First-principles data

PBE+D3(BJ) run on trigonal tellurium (remark: without LO-TO splitting) finished: highest-frequency Γ mode without LO–TO splitting = 126 cm^-1 [experiment: highest zone-centre phonon 141 cm⁻¹ (Raman at room temperature)]
PET-OMAD-S (machine-learned potential) run on Ge7Si in No. 156, -2.25% uniaxial strain parallel to [11-20] (remark: without LO-TO splitting) finished: highest-frequency Γ mode without LO–TO splitting = 388 cm^-1